Computed values

| compound | symmetry | system | functional | remark | result | measured |
|---|---|---|---|---|---|---|
| AlPO4 | P3121 | at 15 GPa | PET-OMat-S (machine-learned potential) | - | volume 10.4 Å³/atom | AlPO4 (P-43n) at ambient pressure: volume = 20.21 Å³/atom (20 K, diffraction) |
| Mg3ZnO4 | P4/mmm | -1.5% uniaxial strain along [001] | DFT (LDA) | - | energy relative to the unstrained cell 2.014 meV/atom; uniaxial stress, positive in tension -4.262 GPa | - |
| Hf2PbBaO6 | P4/mmm | - | vdW-DF-cx | doubtful | mean electron effective mass 0.85 m_e | - |
| cubic Laves phase Fe2Y | - | biaxial ε∥ = -1.5%, (111) plane | DFT-PBE | - | volume 15.8 Å³/atom | - |
| Al2In2S3Se | Pm | biaxial ε∥ = +1.5%, (010) plane | GLLB-SC | doubtful | mean electron effective mass 0.41 m_e | - |
| NiCoO4 | Amm2 | - | DFT (LDA) | - | volume 8.5 Å³/atom | - |
| ordered Cd0.5Zn0.5O | P-4m2 | biaxial ε∥ = +2.4%, (001) plane | DFT-PBEsol | - | volume 14.0 Å³/atom | - |
| Al2YLaO6 | I-42m | - | HSE06@PBE | - | computed band gap 5.46 eV | - |
| ordered In0.75Al0.25P | P-43m | +2.4% biaxial strain in (001), no Poisson relaxation | GW (G0W0@PBEsol) | - | computed band gap 1.31 eV | In0.75Al0.25P (alloy, P63mc): band gap = 2.05 eV (nanostructure, 300 K, cathodoluminescence) |
| ordered Cd0.5Hg0.5Te | P3m1 | pressurized to 2 GPa | Stillinger-Weber (force field) | - | volume 32.4 Å³/atom | - |
| Pd2CaAs2 | I4/mmm | - | DFT (LDA) | - | density of states within about 0.2 eV of the Fermi level 0.396 states/eV per atom | - |
| h-BN | P6_3/mmc | biaxial ε∥ = +3%, (0001) plane | DFT-r2SCAN | - | mean electron effective mass 0.54 m_e | - |
| MoReLi2O6 | R-3 | - | DFT-PBE | - | lattice constant a 5.169 Å; lattice constant c 13.58 Å; density 6.216 g/cm³; mean distance to the nearest neighbour 1.966 Å | - |
| rock-salt HfC | Fm-3m | +2% uniaxial strain along [001] | DFT-PBE | - | density 12.44 g/cm³; mean distance to the nearest neighbour 2.316 Å; shortest distance from Hf to its first shell of neighbours 2.316 Å; longest distance from Hf to its first shell of neighbours 2.370 Å; mean transverse strain -0.324 % | unstrained HfC (fcc, Fm-3m): density = 12.3 g/cm³ |
| Ca2TiNbO6 | P4/mmm | - | DFT-PBE | - | density of states within about 0.2 eV of the Fermi level 0.200 states/eV per atom | - |
| Ti3Sr2BaO9 | P-3m1 | biaxial ε∥ = +1.5%, (0001) plane | rigid-ion Morse (force field) | - | energy relative to the unstrained cell 6.303 meV/atom; mean in-plane stress, positive in tension 5.317 GPa | - |
| TiPS3 | - | free-standing 2D crystal | DFT (LDA) | doubtful | work function 4.45 eV | - |
| RuVSi | F-43m | - | MACE-MPA-0 (machine-learned potential) | - | bulk modulus 184 GPa | - |
| Ni2CoSi | Fm-3m | - | DFT-PBE | - | density of states within about 0.2 eV of the Fermi level 1.231 states/eV per atom; mean Fermi velocity 2.201 10⁵ m/s; spin polarisation near the Fermi level -53.56 %; largest spin moment on one atom 1.119 μB | - |
| AlAgS2 | P3m1 | ε_[1-100] = +1%, uniaxial | DFT-r2SCAN | without LO-TO splitting | highest zone-center phonon frequency 442 cm-1 | - |
| B3Al5N8 | Cm | - | DFT-PBEsol | - | density 3.346 g/cm³; mean distance to the nearest neighbour 1.690 Å; lattice constant a 19.35 Å; lattice constant b 2.904 Å; lattice constant c 5.104 Å; β of the conventional cell 104.8 ° | - |
| diamond cubic Sn | - | pressurized to 3 GPa | DFT-r2SCAN | doubtful | density of states within about 0.2 eV of the Fermi level 0.020 states/eV per atom | - |
| Mg4As2Te | P-6m2 | - | DFT-PBEsol | - | formation energy -0.42 eV/atom | - |
| GaAuBa2Cl8 | P4mm | - | PBE+D3(BJ) | - | lattice constant a 4.890 Å; lattice constant c 13.59 Å; density 4.214 g/cm³; mean distance to the nearest neighbour 2.670 Å | - |
| CoGe | R-3m | +0.5% biaxial strain in the (11-20) plane | DFT-PBE | - | density of states within about 0.2 eV of the Fermi level 0.816 states/eV per atom; mean Fermi velocity 3.516 10⁵ m/s; spin polarisation near the Fermi level -23.12 %; largest spin moment on one atom 0.313 μB | - |
| ordered W0.375Mo0.625N | P-6m2 | - | MACE-MPA-0 (machine-learned potential) | - | volume 9.9 Å³/atom | - |
| CuAu-ordered GaAlN2 | P-4m2 | +1.5% biaxial strain in the (110) plane | PBE+D3(BJ) | - | computed band gap 2.50 eV | - |
| Sn2AsF | Pmn2_1 | - | optB88-vdW | - | computed smallest direct gap 0.943 eV | - |
| Cu3Au-type Pd3Mn | - | - | PET-OMat-S (machine-learned potential) | - | shear modulus (Hill average) 48.70 GPa; Young's modulus (Hill average) 130.8 GPa; elastic constant C11 169.3 GPa; elastic constant C12 123.8 GPa; elastic constant C44 80.60 GPa; Poisson's ratio (Hill average) 0.343 | - |
| HgSO4 | Pmn2_1 | constrained to the CdSO4 lattice | PW91 | - | computed smallest direct gap 1.866 eV | - |
| Ba2SrSn3O9 | P4/mmm | - | DFT-PBE | without LO-TO splitting | highest zone-center phonon frequency 721 cm-1 | - |
| TiZrBa2O6 | Amm2 | biaxial ε∥ = +1.5%, (001) plane | DFT-HSE06 | - | computed band gap 4.29 eV | unstrained TiZrBa2O6 (alloy, Pm-3m): band gap = 3.3 eV (diffuse reflectance) |